Calculated properties

Within WC, the Co-Pd compound CoPd (space group R3̄m) (-1.5% biaxial strain in the (10-10) plane) is found to have a net magnetic moment μ of 1.08 μB/atom. As measured, unstrained CoPd (phase not stated) has a saturation moment per atom of 1.16 μB.
Within GGA-PBE, wurtzite AlSb (-3% biaxial strain in the (0001) plane) is found to have a cell volume per atom of 28.7 A^3/atom. Measurements on unstrained AlSb (F-43m) find a volume of 28.86 Å³/atom (diffraction).